Li2Ba2Mn6P4OSe2 (I4/mmm) | r²SCAN | shear modulus: 35 GPa | Young's modulus: 89 GPa
La2Fe4AlSi3 (Amm2) | r²SCAN (remark: the magnetic order is undecided) | magnetic moment: 0.00 μB/atom
Hf2ON2 (R-3m) | HSE06 | volume: 14.8 Å³/atom
HfMnZn2 (P63mc), compare: mixture | RPBE | volume in RPBE: 16.30 Å³ per atom | formation energy in RPBE: -0.133 eV per atom | largest moment on an atom in RPBE: 3.64 μB
NaFeMoO5 (C2/c) | r²SCAN | magnetic moment: 0.00 μB/atom
Sc6Ir2B (P21/c), no spin | r²SCAN | formation energy: -0.57 eV/atom
LaHg2 (P63/mmc) | r²SCAN | volume: 25.9 Å³/atom [expt.: LaHg2 (P6/mmm): volume 25.83 Å³/atom (diffraction)]
Nb5Te4 (I4/m) | PBEsol+DMFT at 600 K with a fixed double counting, paramagnetic | paramagnet's gap by DMFT: 0.0 eV | mass enhancement by DMFT: 1.13 | electronic heat capacity coefficient γ by DMFT, per formula unit: 15.0 mJ/(mol K²) | largest instantaneous local moment along one axis by DMFT: 1.75 μB | paramagnet's largest lasting local moment along one axis by DMFT: 0.15 μB
Ti6Cr6Ge5Sb (P-62m) | r²SCAN | density: 6.39 g/cm³ | energy above competing phases: 71 meV/atom | cohesive energy: 4.33 eV/atom | states at Fermi level: 0.37 per eV per atom
Hf3W6Si10O35 (C2) | r2SCAN+U | shear modulus: 69 GPa | Young's modulus: 182 GPa
NaLiCuOF2 (P21/m) | r²SCAN | magnetic moment: 0.00 μB/atom
YSn2 (Cmcm) | r²SCAN | shear modulus: 40 GPa | Young's modulus: 100 GPa
Sr4Y2(Se2)(P2Se6)Se4 (P-1) | r²SCAN | volume: 30.4 Å³/atom
CsAs2Cl7 (Pnma) | r²SCAN | volume: 32.0 Å³/atom
ZnTe (R-3) | HSE06 | calculated least direct gap: 2.64 eV | calculated band gap with spin-orbit coupling: 2.50 eV [expt.: ZnTe (F-43m): band gap 2.28 eV (298 K), band gap 2.3 eV (300 K)]
Ba5CuC2O2 (Pm) | r²SCAN (remark: the magnetic order is undecided) | largest atomic moment: 0.05 μB | magnetisation: 0.01 T | size of the spin polarisation at Fermi level: 17 %
Pb2MgIrO6 (C2/m) | HSE06 (remark: the magnetic order is undecided) | largest atomic moment: 1.08 μB | magnetisation: 0.00 T
NiMnS2 (Pmma) | r2SCAN+rVV10 | largest atomic moment: 4.10 μB | magnetisation: 0.00 T | lead of parallel spins over the best other order: -278 meV per magnetic atom
ReMn (Pmc21), double counting: fixed, bands: r2scan, kelvin: 600 | r2SCAN+DMFT at 600 K with a fixed double counting | magnetic ions' share of the states at the poorer edge of the gap by DMFT, taken as 0 if there is no gap or a wide band sets it: 0.00 %
Ca2TiReO6 (P21/c) | r²SCAN | formation energy: -2.88 eV/atom
SrW4Ge (Pmm2) | r²SCAN | volume: 20.5 Å³/atom
AlV8N9 (R-3m) | r²SCAN | volume: 8.4 Å³/atom
Mn4BeAlB4 (Immm) | r²SCAN | magnetic moment: 0.00 μB/atom
CrNb11N6 (Cm) | r²SCAN (remark: the magnetic order is undecided) | magnetic moment: 0.00 μB/atom
W2O5 (C2/c) | r2SCAN+U | volume: 11.8 Å³/atom
ZrTiCr2Mn2 (Imm2), double counting: fixed, bands: pbesol, kelvin: 600 | PBEsol+DMFT at 600 K with a fixed double counting, paramagnetic | paramagnet's gap by DMFT: 0.0 eV | mass enhancement by DMFT: 1.67 | electronic heat capacity coefficient γ by DMFT, per formula unit: 28.0 mJ/(mol K²) | paramagnet's largest lasting local moment along one axis by DMFT: 0.81 μB | largest instantaneous local moment along one axis by DMFT: 2.28 μB
Fe7Co8In (Pm-3m) | r²SCAN | bulk modulus: 196 GPa
Ta4Nb2Mn7 (R-3m), u: 6.9, j: 0.87, double counting: fixed, bands: r2scan, kelvin: 600 | r2SCAN+DMFT at 600 K with U = 6.9 eV, J = 0.87 eV and a fixed double counting | magnetic ions' share of the states at the poorer edge of the gap by DMFT, taken as 0 if there is no gap or a wide band sets it: 0.00 %
Mn3Te4 (Fd-3m) | r²SCAN | largest atomic moment: 4.32 μB | magnetisation: 0.76 T | size of the spin polarisation at Fermi level: 100 % | lead of parallel spins over the best other order: 7 meV per magnetic atom
YSn2TaN4 (P-3m1) | r2SCAN+rVV10 | density: 7.71 g/cm³ | energy above competing phases: 174 meV/atom | cohesive energy: 5.66 eV/atom | states at Fermi level: 0.13 per eV per atom
Cu3NiO6 (P21) | r2SCAN+U | formation energy: -0.71 eV/atom
LaTiAs2 (P2/m) | r2SCAN+rVV10 | formation energy: -1.34 eV/atom